compound  symmetry  system  functional  remark  result  lab value
B2 Ga1 N2 P1  P3m1, no. 156  10 GPa  LDA  -  mh* (harmonic average over directions) 0.374 m0  -
Fe2CoNi2  I4mm  -  EAM (force field)  without LO-TO splitting  top zone-centre optical mode 290 cm-1  -
cubic BAs  -  -  GW (G0W0@PBE)  -  computed band gap 1.84 eV  band gap = 1.82 eV (cubic (zinc blende), single crystal, 300 K, UV-visible absorption)
Cr1 Na1 Se2  R-3m, no. 166  shear strain of +1.5% between the [0001] and [1-100] directions  PBEsol  -  mean nearest-neighbor separation 2.624 Å; shortest Na–neighbor distance in the first coordination shell 2.921 Å; d_max from Na to its first coordination shell 2.970 Å  -
Te1 Zn1  -  -  PBE  -  V/N 29.7 Å3/atom  volume = 28.22 Å³/atom (diffraction)
C1 Hf1 N2 Nb2  I4mm, no. 107  -  PBE  -  theoretical density 9.870 g/cc; mean nearest-neighbor separation 2.201 Å; a-axis lattice constant 3.158 Å; lattice parameter c 13.64 Å; average nearest-neighbor distance at the 6-coordinate Nb site 2.257 Å  -
Cd1 O3 Zr1  R3c, no. 161  uniaxially strained by +1.5% along [1-100]  PBEsol  -  me* 0.41 m0  -
Ga4TeSe2S  P3m1  +0.5% uniaxial strain along [11-20]  PBE+D3(BJ)  -  V/N 25.3 Å3/atom  -
defect chalcopyrite HgAl2Se4  I-4  -  PBEsol  -  min. optical phonon freq. at Γ (imag. as negative) 50.03 cm-1; mean clamped-ion dielectric constant 7.470; static refractive index n(0) averaged over directions 2.733  -
Ge1 Si1 W1  I4mm, no. 107  +1.5% (100) biaxial strain  PBE+SOC  -  computed band gap 0.00 eV  -
Cd1 Mg1 O6 Sn2  R3, no. 146  +2% (0001) biaxial strain  PBE  -  out-of-plane strain normal to (0001) -1.587 %  -
Ge1 Mo1 Si3 Ti3  Pm, no. 6  -1% (001) biaxial strain  PET-MAD-S 1.6 (machine-learned potential)  -  V/N 15.0 Å3/atom  -
θ-TaN  -  (0001)-plane biaxial strain: -3%, cell clamped out of plane  MACE-MPA-0 (machine-learned potential)  without LO-TO splitting  top zone-centre optical mode 544 cm-1  -
Co1 Ni1 W2  P4/mmm, no. 123  -  revPBE  not the ground state; doubtful  average Fermi velocity 2.860 10⁵ m/s  -
rock-salt CaO  Fm-3m  +3% biaxial strain in the (001) plane, other dimensions held  HSE06  -  computed min. direct gap 5.533 eV  unstrained CaO (Fm-3m): smallest direct gap = 7.08 eV (assigned to Γ though others put the least direct gap at X, at an unstated temperature)
O4 Si1 Sn1  P-421m, no. 113  -  PBE0@PBE  -  computed band gap 4.65 eV  -
Cl2 N2 Pb2 Si1  C2/m, no. 12  4 GPa  HSE06@PBE  -  computed band gap 3.10 eV  -
Br2 Cr1  C2/m, no. 12  1.5 GPa  LDA  not the ground state; doubtful: it relaxed to a cell whose proportions differ from the given one's by over 8%; without LO-TO splitting  top zone-centre optical mode 248 cm-1  -
Bi1 Ge2 S5 Sb1  -  isolated sheet  BLYP  doubtful  E_vac − E_VBM 5.41 eV  -
Cd1 Mg3 O4  Pm-3m, no. 221  -1% (110) biaxial strain  WC  -  strain energy 2.078 meV atom⁻¹; average of the two in-plane principal stresses (tension taken as positive) -3.186 GPa  -
Ga4 S1 Se1 Te2  P3m1, no. 156  -  SevenNet-0+D3(BJ) (machine-learned potential)  -  E_f -0.44 eV atom⁻¹  -
Cd2SSe  P-4m2  -  LAK  -  E_f -0.88 eV atom⁻¹  -
Mo1 Nb1 Se2 Te2  P-6m2, no. 187  -1% (0001) biaxial strain  rev-vdW-DF2  -  mean density of states in a window of roughly ±0.2 eV centred on EF 0.624 states/eV per atom; strain energy 2.708 meV atom⁻¹; average of the two in-plane principal stresses (tension taken as positive) -1.568 GPa  -
3C-SiC  F-43m, no. 216  -0.5% (111) biaxial strain  GFN1-xTB (tight binding)  -  min. optical phonon freq. at Γ (imag. as negative) 691.3 cm-1  -
Al3 Hf1 Ni12  P4/mmm, no. 123  -  PBE  -  largest atomic spin magnetic moment 0.280 Bohr magnetons  -
C2 Ta1 W1  C2/m, no. 12  -  LAK  doubtful: it includes the strain energy of another functional's geometry  E_f -0.15 eV atom⁻¹  -
2H-WTe2  -  -  MACE-MPA-0 (machine-learned potential)  doubtful: it includes the strain energy of another functional's geometry  structural energy difference relative to the Pmn21 form 29.05 meV atom⁻¹  -
Fe1 Pd1  P63/mmc, no. 194  -2% (0001) biaxial strain  PBE  -  mean density of states in a window of roughly ±0.2 eV centred on EF 0.702 states/eV per atom; average Fermi velocity 4.253 10⁵ m/s; spin polarization near the Fermi level -60.38 %; largest atomic spin magnetic moment 2.934 Bohr magnetons  unstrained Fe1 Pd1 (CuAuI type, P4/mmm): ordered moment = 2.85 μB (for Fe)
ilmenite-type LiNbO3  R-3, no. 148  +1.2% (10-10) biaxial strain  PBEsol  -  strain energy 1.115 meV atom⁻¹; average of the two in-plane principal stresses (tension taken as positive) 1.707 GPa  -
Ag2 Li4 Sn1 Zn1  R3m, no. 160  -  PW91  -  mean density of states in a window of roughly ±0.2 eV centred on EF 0.268 states/eV per atom  -
Al2 As1 Sb1  P-4m2, no. 115  -2% (001) biaxial strain  PBE  -  V/N 26.2 Å3/atom  -
SrHfSe3  P4mm  -  PBEsol  doubtful: the gap is so narrow that the bands may be inverted  mh* (harmonic average over directions) 0.610 m0  -